Calculated properties

ordered Hf$_{0.5}$Zr$_{0.5}$O$_{2}$ (001) (P2$_{1}$) (5.2 Å film) was studied in PBE0@PBE, where its computed direct gap E$_{g}$,dir equals 5.308 eV.
Within PBE, Al1 As1 (110) (14.1 Å film) is found to have a computed direct gap E$_{g}$,dir of 1.381 eV. Experimentally, bulk Al1 As1 (cubic, F-43m) has a smallest direct gap of 2.95 eV.
ordered AlP$_{0.4}$As$_{0.6}$ (010) (Cm) (5.9 Å film) was studied in HSE03, where its computed direct gap E$_{g}$,dir equals 0.990 eV.
zincblende BN (110) (5.1 Å film) was studied in PBE0@PBE, where its computed direct gap E$_{g}$,dir equals 5.644 eV. Experiment gives BN (hexagonal (h-BN), P63/mmc) a smallest direct gap of 6.45 eV (film, doped, 300 K, photocurrent excitation spectroscopy).
Al1 Cd1 In1 O4 (11$\bar{2}$0) (R3m) (5.0 Å film) was studied in PBE, where its computed direct gap E$_{g}$,dir equals 0.971 eV.
Within HSE06@PBE, a nanosheet of ordered HfS$_{0.5}$Se$_{1.5}$ (C2/m) (1 layer) is found to have a computed direct gap E$_{g}$,dir of 1.492 eV. In the lab, bulk HfS0.5Se1.5 (alloy, P-3m1) shows a band gap of 1.35 eV (300 K, optical absorption edge).
Within r2SCAN+D4, rhombohedral Sb2Te3 (R-3m) is found to have a computed direct gap E$_{g}$,dir of 0.348 eV.
The (001) surface of MgTa2O6 (P42/mnm) (18.4 Å film) was studied in HSE06@PBE, where its computed direct gap E$_{g}$,dir equals 4.706 eV. As measured, MgTa2O6 (P42/mnm) has an optical gap of 4.28 eV (at an unstated temperature, from the absorption edge in transmission, on a single crystal).
The (0001) surface of GaAs (R-3m) (6.7 Å film) was studied in r2SCAN, where its computed direct gap E$_{g}$,dir equals 1.610 eV. In experiments on bulk GaAs (F-43m), the band gap is 1.42 eV (298 K, direct).
Within HSE06@PBE, Al5 N1 P4 (100) (Imm2) (7.5 Å film) is found to have a computed direct gap E$_{g}$,dir of 2.349 eV.
Within r2SCAN, zincblende Si$_{0.5}$Ge$_{0.5}$ is found to have a computed direct gap E$_{g}$,dir of 2.081 eV.
Within r2SCAN+rVV10, a (11$\bar{2}$0)-oriented slab of Ge1 Te1 (about 8 Å thick, with Sn for the outermost Ge) is found to have a computed direct gap E$_{g}$,dir of 0.284 eV.